- Pd5ZnBi [P4/mmm], P atom occupying a Bi lattice site, site fraction 1/4: PBEsol density of states within about 0.4 eV of the Fermi level 0.536 states/eV per atom
- TiFePt2 [P4/mmm], Ni substituting for Fe, 1 in 8: PBEsol+DMFT largest lasting moment of a d shell in the paramagnet 1.842 μB, largest instantaneous moment of a d shell 2.364 μB
- Fe5Pt2PdNi2 (1 1 0) surface [P4/mmm], film 3.7 angstroms in thickness: HSE06 (remark: doubtful: it includes the strain energy of another functional's geometry) surface energy 1.94 J/m²
- Mn3Fe4 [R3], Cu atom occupying a Fe lattice site (site 2 of 2), site fraction 1/20: MACE-MPA-0 (machine-learned potential) (remark: doubtful: the cells may differ in a second way, such as a distortion that only some of them made, so their differences needn't come from the stated change) substitution energy 0.60 eV
- delafossite YCuO2 [R-3m], Cd atom occupying an Y lattice site, site fraction 1/7: OFR2 net spin moment of the cell 1 μB, largest spin moment on one atom 0.118 μB
- Co3Ni4Al7 [Pm]: r²SCAN lattice constant a 6.378 Å, lattice constant b 2.825 Å, lattice constant c 9.063 Å
- HgBiAs (11-20) surface [R3m], film 8.0 angstroms in thickness: PBEsol ionization potential 4.45 eV
- GeS2 [P42/nmc]: MACE-MPA-0+D3(BJ) (machine-learned potential) volume 22.0 Å³ per atom [experiment: GeS2 (I-42d): volume 22.88 Å³/atom (diffraction)]
- Cu2CdSiS4 [Pmn21], As substituting for S (site 1 of 3), 1 in 16: r²SCAN lattice constant a 7.587 Å, lattice constant b 6.502 Å, lattice constant c 6.270 Å, mean distance from the doped site to its 4 nearest neighbours 2.397 Å, change in volume per atom 1.156 %
- AuSnSb2 [I-42d], neutral Au on the Sb site, 32 atoms/cell: LDA density of states within about 0.4 eV of the Fermi level 0.449 states/eV per atom
- ScHfGe4 (0 1 0) surface [Amm2], film 7.6 angstroms in thickness: r²SCAN calculated band gap 0.00 eV
- RbSbS2 [P-1], Te atom occupying a S lattice site (site 1 of 4), site fraction 1/16: HSE06 lattice constant a 6.726 Å, lattice constant b 6.628 Å, lattice constant c 12.33 Å, mean distance from the doped site to its nearest neighbour 2.776 Å, change in volume per atom 2.220 %
- FePd7 [Fm-3m], neutral N at an interstitial site, 32-atom supercell, Fe-rich conditions: PET-OMat-S (machine-learned potential) formation energy 1.25 eV
- Tl2Pb2Se3 [C2/m]: HSE06 calculated band gap 0.83 eV
- MnCo2Se6 [C2/m], sheet, 1 layer: MS-B86bl density of states within about 0.2 eV of the Fermi level 0.383 states/eV per atom, spin polarisation near the Fermi level 13.01 %, largest spin moment on one atom 3.040 μB
- SrLaPt2P2 [P-3m1]: MACE-MPA-0 (machine-learned potential) bulk modulus 98 GPa
- HfZrTi2N4 [R-3m]: MVS density of states within about 0.4 eV of the Fermi level 0.380 states/eV per atom
- YZnGe [P63/mmc], In atom occupying a Zn lattice site, 25% In doping: PBEsol density of states within about 0.4 eV of the Fermi level 0.321 states/eV per atom
- Sn6SiGe3 [Imm2]: PET-OMAD-S (machine-learned potential) bulk modulus 48 GPa
- Co2Al5 [P63/mmc], neutral Al on the Co site (6-fold site), 28 atoms/cell: LAK density of states within about 0.4 eV of the Fermi level 0.301 states/eV per atom
- Ti2WNi [Cmmm]: r²SCAN (remark: doubtful: the cells may be in different spin or electronic states, so their differences needn't come from the stated change) density of states within about 0.4 eV of the Fermi level 0.884 states/eV per atom, shear modulus (Hill average) 58.65 GPa, Young's modulus (Hill average) 158.7 GPa
- Y4AgZn (1 1 0) surface [P4/mmm], film 10.0 angstroms in thickness: PBEsol surface energy 1.03 J/m²
- Sn3Ge2Si (1 0 0) surface [I-4m2], 8.6 Å layer with hydrogen surface passivation: LDA ionization potential 4.45 eV
- LiCaCoH6 (1 1 0) surface [F-43m], film 9.4 angstroms in thickness: MACE-MPA-0+D3(BJ) (machine-learned potential) surface energy 0.86 J/m²
- Sc4GeS3 [I4/mmm]: PBEsol density of states within about 0.2 eV of the Fermi level 0.368 states/eV per atom, shear modulus (Hill average) 64.46 GPa, Young's modulus (Hill average) 159.4 GPa, elastic constant C11 242.8 GPa, elastic constant C12 31.15 GPa, elastic constant C13 30.36 GPa
- Al2C (11-20) surface [P-3m1], film 4.6 angstroms in thickness: HSE06 density of states within about 0.2 eV of the Fermi level 0.205 states/eV per atom
- Zn3V2O8 [Cmce], Te atom occupying a Zn lattice site (site 1 of 2), site fraction 1/6: r2SCAN+D3(BJ)-ATM calculated widest gap near the Fermi level 1.422 eV, calculated gap between filled and empty levels 0.000 eV [experiment: undoped Zn3V2O8 (Cmce): band gap 2.96 eV (powder, UV-vis absorption edge with integrating sphere)]
- Ti3Al [I4/mmm], (100) surface, 7.9 Å film: HSE12s work function 3.91 eV
- Mg3PtGa3Ge2 [P-62m]: r2SCAN+D3(BJ) density of states within about 0.2 eV of the Fermi level 0.165 states/eV per atom
- Ba2TiMnSe6 [P-3m1], (10-10) surface, 6.0 Å film: HSE06 (remark: not the ground state) calculated band gap 0.00 eV
- PtAu (1 1 0) surface [P4/nmm], film 7.9 angstroms in thickness: WC (remark: doubtful: it includes the strain energy of another functional's geometry) surface energy 1.94 J/m²
- In2GaTeSe2 [Cm]: PET-OMat-S+D3(BJ) (machine-learned potential) shear modulus (Hill average) 14.68 GPa, Young's modulus (Hill average) 37.23 GPa, Poisson's ratio (Hill average) 0.268